rhombohedral Al4In3As7 (space group R3m, rhombohedral) by r2SCAN → lattice constant a 4.141 Å, lattice constant c 71.16 Å, density 4.604 g/cm³, mean distance to the nearest neighbour 2.491 Å
rhombohedral CrCuSe2 (space group R3m, rhombohedral) by r2SCAN → lattice constant a 3.725 Å, lattice constant c 19.07 Å, density 5.947 g/cm³, mean distance to the nearest neighbour 2.406 Å [measured: a = 3.676, c = 19.385 Å (powder X-ray diffraction)]
tetragonal RhCo4 (space group I4/m, tetragonal) by r2SCAN → lattice constant a 5.704 Å, lattice constant c 3.581 Å, density 9.653 g/cm³, mean distance to the nearest neighbour 2.505 Å, mean distance from Rh to its 12 nearest neighbours 2.554 Å
cubic CoMn (space group Pm-3m, cubic) by r2SCAN → lattice constant a 2.841 Å, density 8.245 g/cm³, mean distance to the nearest neighbour 2.460 Å, shortest distance from Co to its first shell of neighbours 2.460 Å, longest distance from Co to its first shell of neighbours 2.460 Å
rhombohedral ordered In0.5Al0.5N (space group R-3m, rhombohedral), +3.6% biaxial strain parallel to (0001) by r2SCAN → lattice constant a 3.187 Å, lattice constant c 15.09 Å, density 6.375 g/cm³, mean distance to the nearest neighbour 2.187 Å, shortest distance from In to its first shell of neighbours 2.323 Å, longest distance from In to its first shell of neighbours 2.323 Å
SeTe2 (space group P1), -1% biaxial strain in the (001) plane by HSE06+D3 → lattice constant a 4.477 Å, lattice constant b 7.028 Å, lattice constant c 7.124 Å, density 5.806 g/cm³, mean distance to the nearest neighbour 2.621 Å, shortest distance from Se to its first shell of neighbours 2.583 Å
MgLaCu2 (space group Fm-3m), +3.6% biaxial strain in the (111) plane by r2SCAN → lattice constant a 6.967 Å, density 5.720 g/cm³, mean distance to the nearest neighbour 2.783 Å, shortest distance from Mg to its first shell of neighbours 2.706 Å, longest distance from Mg to its first shell of neighbours 3.120 Å, strain normal to the (111) plane -3.368 %
triclinic AlZnAgTe3 (space group P1, triclinic) by HSE06 → lattice constant a 4.357 Å, lattice constant b 6.331 Å, lattice constant c 7.624 Å, density 5.331 g/cm³, mean distance to the nearest neighbour 2.644 Å, mean distance from Al to its 4 nearest neighbours 2.643 Å
monoclinic Al2Se3 (space group Cc, monoclinic), -2% biaxial strain parallel to (001) by r2SCAN → lattice constant a 11.58 Å, lattice constant b 6.641 Å, lattice constant c 7.395 Å, density 3.940 g/cm³, mean distance to the nearest neighbour 2.352 Å, shortest distance from Al to its first shell of neighbours 2.303 Å [measured: unstrained Al2Se3 (monoclinic, Cc): density = 3.91 g/cm³]
hexagonal Sn2Al4Ca3 (space group P-62m, hexagonal) by r2SCAN → lattice constant a 7.372 Å, lattice constant c 4.545 Å, density 3.614 g/cm³, mean distance to the nearest neighbour 2.924 Å
trigonal Sr2BaTe3 (space group P-3m1, trigonal) by r2SCAN → lattice constant a 4.824 Å, lattice constant c 11.83 Å, density 4.841 g/cm³, mean distance to the nearest neighbour 3.393 Å
cubic AuCs (space group Fm-3m, cubic) by HSE06 → lattice constant a 7.444 Å, density 5.313 g/cm³, mean distance to the nearest neighbour 3.722 Å [measured: AuCs (CsCl type, Pm-3m): density = 7.065 g/cm³]
rhombohedral TiBi2CaO6 (space group R3, rhombohedral), at p = 6 GPa by r2SCAN → lattice constant a 5.733 Å, lattice constant c 13.93 Å, density 7.559 g/cm³, mean distance to the nearest neighbour 2.053 Å, mean distance from the Ti site to its 6 nearest neighbours 1.977 Å
monoclinic Al3InN3As (space group Pm, monoclinic), at p = 8 GPa by r2SCAN → lattice constant a 5.302 Å, lattice constant b 3.328 Å, lattice constant c 6.055 Å, density 4.861 g/cm³, mean distance to the nearest neighbour 1.957 Å, shortest distance from In to its first shell of neighbours 2.159 Å
orthorhombic PtFe (space group Fddd, orthorhombic) by r2SCAN → lattice constant a 5.333 Å, lattice constant b 5.335 Å, lattice constant c 7.857 Å, density 14.91 g/cm³, mean distance to the nearest neighbour 2.666 Å, mean distance from Pt to its 12 nearest neighbours 2.704 Å [measured: PtFe (tetraferroplatinum, tetragonal, P4/mmm): density = 15.16 g/cm³]
tetragonal AlBN2 (space group P-4m2, tetragonal), at p = 10 GPa by r2SCAN → lattice constant a 2.767 Å, lattice constant c 4.073 Å, density 3.504 g/cm³, mean distance to the nearest neighbour 1.676 Å, shortest distance from B to its first shell of neighbours 1.629 Å, longest distance from B to its first shell of neighbours 1.629 Å
α-PbO2 (space group Pbcn, orthorhombic), +1% [100] uniaxial strain by r2SCAN → lattice constant a 5.096 Å, lattice constant b 5.919 Å, lattice constant c 5.457 Å, density 9.653 g/cm³, mean distance to the nearest neighbour 2.138 Å, shortest distance from O to its first shell of neighbours 2.138 Å [measured: PbO2 (Pbcn): a = 4.948, b = 5.951, c = 5.497 Å (diffraction, on the paper's own axes); unstrained PbO2 (scrutinyite, Pbcn): density = 9.867 g/cm³ (X-ray density)]
Sr2CuO3 (space group Immm), +1.2% biaxial strain in the (001) plane by r2SCAN → lattice constant a 3.552 Å, lattice constant b 3.976 Å, lattice constant c 12.49 Å, density 5.397 g/cm³, mean distance to the nearest neighbour 2.124 Å, shortest distance from O to its first shell of neighbours 1.926 Å [measured: Sr2CuO3 (Immm): a = 3.503, b = 3.916, c = 12.716 Å (diffraction, on the paper's own axes)]
rhombohedral ordered In0.6Ga0.4Sb (space group R3m, rhombohedral) by r2SCAN → lattice constant a 4.518 Å, lattice constant c 55.46 Å, density 5.552 g/cm³, mean distance to the nearest neighbour 2.738 Å
monoclinic Bi4SOSe2Cl4 (space group Cm, monoclinic), +1.5% [001] uniaxial strain by r²SCAN+D3(BJ) → lattice constant a 22.88 Å, lattice constant b 3.938 Å, lattice constant c 7.644 Å, density 6.005 g/cm³, mean distance to the nearest neighbour 2.609 Å, shortest distance from Bi to its first shell of neighbours 2.189 Å
tetragonal TiSiC2 (space group P-4m2, tetragonal) by r2SCAN → lattice constant a 3.190 Å, lattice constant c 4.619 Å, density 3.531 g/cm³, mean distance to the nearest neighbour 1.942 Å, shortest distance from C to its first shell of neighbours 1.913 Å, longest distance from C to its first shell of neighbours 2.029 Å
tetragonal GaCo2Nb (space group I4/mmm, tetragonal) by r2SCAN → lattice constant a 4.189 Å, lattice constant c 5.921 Å, density 8.963 g/cm³, mean distance to the nearest neighbour 2.565 Å, mean distance from Nb to its 8 nearest neighbours 2.565 Å
monoclinic CdAg2SiSe3Te (space group Cm, monoclinic), -3% biaxial strain parallel to (100) by HSE06 → lattice constant a 8.571 Å, lattice constant b 8.094 Å, lattice constant c 7.207 Å, density 5.669 g/cm³, mean distance to the nearest neighbour 2.438 Å, shortest distance from Ag to its first shell of neighbours 2.604 Å
tetragonal ZnPt3V2 (space group P4/mmm, tetragonal), -1.5% [001] uniaxial strain by r2SCAN → lattice constant a 2.741 Å, lattice constant c 11.17 Å, density 14.90 g/cm³, mean distance to the nearest neighbour 2.672 Å, shortest distance from Pt to its first shell of neighbours 2.657 Å, longest distance from Pt to its first shell of neighbours 2.741 Å